Within HSE06 hybrid DFT, RbAg3HfSe4 in P-43m is found to have a computed bandgap of 2.11 eV.
(C4H6O2N2)(C4H4O4) in P-1, #2 was studied in HSE06 hybrid DFT, where its computed bandgap equals 3.96 eV.
ZnBe3O4 (zinc beryllium oxide) in I-42m, #121 was studied in HSE06 hybrid DFT, where its computed bandgap equals 6.37 eV.
Cs3CoO3 (cesium cobalt oxide) in Cmcm, #63 was studied in HSE06 hybrid DFT, where its computed bandgap equals 3.53 eV.
Sc7Cl12 (scandium chloride) in R3, #146 was studied in HSE06 hybrid DFT, where its computed bandgap equals 1.36 eV.
In experiments on Ta2PdSe6 (C2/m), the band gap is 0 eV (a metal, no gap). Ta2PdSe6 (tantalum palladium selenide) in C2/m, #12 was studied in HSE06 hybrid DFT, where its computed bandgap equals 0.00 eV.
Within HSE06 hybrid DFT, Na3Ca2US6 in C2/m is found to have a computed bandgap of 3.01 eV.
Ba2Al2Si3 (barium aluminum silicide) in C2/m, #12 was studied in r2SCAN meta-GGA, where its computed bandgap equals 0.00 eV.
Within HSE06 hybrid DFT, Dy2HgO4 (dysprosium mercury oxide) in C2/m, #12 (remark: 4f levels left out) is found to have a computed bandgap of 3.68 eV.
Within r2SCAN meta-GGA, Co3Pt in Pmmn is found to have a computed bandgap of 0.00 eV.
Ta3C2As in P63/mmc, #194 was studied in r2SCAN meta-GGA, where its computed bandgap equals 0.00 eV.
Y5Co2Au2 intermetallic in P-1, #2 was studied in r2SCAN meta-GGA, where its computed bandgap equals 0.00 eV.
In the lab, MgNb2O6 (Pbcn) shows an optical gap of 4.2 eV (single crystal, 15 K, optical absorption edge). magnesium niobate in C2/m, #12 was studied in HSE06 hybrid DFT, where its computed bandgap equals 5.50 eV.
Cr2PaTiO8 in I-4m2 was studied in HSE06 hybrid DFT, where its computed bandgap equals 2.26 eV.
Ba2CaCu3O6 in P4/mmm was studied in r2SCAN+U, where its computed bandgap equals 0.00 eV.
Within HSE06 hybrid DFT, K3Li(SeO3)2 in P-3m1, #164 is found to have a computed bandgap of 5.50 eV.
Within r2SCAN+rVV10, KTh2Se6 (potassium thorium selenide) in Immm, #71 is found to have a computed bandgap of 0.00 eV.
AlWO4 (aluminum tungsten oxide) in P21/c, #14 was studied in HSE06 hybrid DFT, where its computed bandgap equals 0.69 eV.
TlCaVBr6 (thallium calcium vanadium bromide) in C2/c, #15 was studied in HSE06 hybrid DFT, where its computed bandgap equals 1.94 eV.
Tl2ScNpSe4 (thallium scandium neptunium selenide) in P2/m, #10 was studied in HSE06 hybrid DFT, where its computed bandgap equals 1.18 eV.
Ca3Pt4Ga7 intermetallic in C2/m, #12 was studied in r2SCAN meta-GGA, where its computed bandgap equals 0.00 eV.
Within HSE06 hybrid DFT, Sc5Sb4As in I4/mmm, #139 is found to have a computed bandgap of 0.00 eV.
Within r2SCAN meta-GGA, Sc4Ir5Zn in P4/mmm is found to have a computed bandgap of 0.00 eV.
Within HSE06 hybrid DFT, K3Tb3PaS8 (potassium terbium protactinium sulfide) in R-3m, #166 (remark: 4f levels left out) is found to have a computed bandgap of 1.77 eV.